DFT results

According to DFT-HSE06, BaY2ZnO5 [Pnma] has a computed band gap of 4.71 eV.
According to r2SCAN+rVV10, ErSiO [R-3m] (remark: 4f levels left out) has a computed band gap of 0.83 eV.
At the DD-r2SCANH with spin-orbit coupling level, SrSnGeO5 [C2/c] shows a computed band gap of 5.95 eV.
At the DFT-HSE06 level, Al5C3N [P6_3/mmc] shows a computed band gap of 2.31 eV. Experiment gives Al5C3N (alloy, P63/mmc) a band gap of 2.2 eV.
According to DFT-HSE06, Na2GeO3 [P2_12_12_1] has a computed band gap of 4.65 eV.
At the G0W0 with spin-orbit coupling level, Cd4BeTe5 [I-4] shows a computed band gap of 1.96 eV.
At the DFT-r2SCAN level, ordered Mg0.2Cd0.8O [P3m1] shows a computed band gap of 0.15 eV.
At the HSE06+D3 level, NdSb3Te6 [R-3m] (remark: 4f levels left out) shows a computed band gap of 0.80 eV.